Computed values

| crystal | space group | system | theory | net magnetic moment [μB per atom] | lab value |
|---|---|---|---|---|---|
| Co3 Fe2 Ni3 Pd1 | P31m, no. 157 | - | DFT (PBE) | 1.39 | - |
| RhCoAl2 | P4/mmm | (110) surface, 8.3 Å film | WC | 0.08 | - |
| L10 NiFe | - | - | DFT (PBEsol) | 1.60 | NiFe (alloy, Fm-3m): saturation moment per atom 1.64 μB (magnetic induction) |
| FeCo3PdNi3 | P-4m2 | - | DFT (PBE) | 1.20 | - |
| Fe1 W3 | Fm-3m, no. 225 | - | SCAN | 0.51 | - |
| Bi2 Mn1 Te4 | R-3m, no. 166 | - | HSE06 hybrid DFT | 0.71 | - |
| Co | - | (0001) film, about 14 Å thick | r2SCAN meta-GGA | 1.81 | - |
| ordered Mo1.5W0.5Pt3Au3 | I4mm, no. 107 | - | DFT (PBE) | 0.48 | - |
| ordered FeGe0.5Si0.5 | Pmn21, no. 31 | - | DFT (PBEsol) | 0.65 | FeGe0.5Si0.5 (alloy, P213): saturation moment per atom 0.1 μB (polycrystal, spontaneous moment) |
| PtNi3 | - | (111) film, about 8 Å thick, with Fe for the outermost Pt | DFT (PBE) | 0.92 | - |
| fcc Ni | - | - | r2SCAN meta-GGA | 0.77 | saturation moment per atom 0.6 μB (fcc) |
| Co1 Fe1 | R-3m, no. 166 | (11-20) facet, 6.2 Å film | DFT (PBE) | 2.17 | - |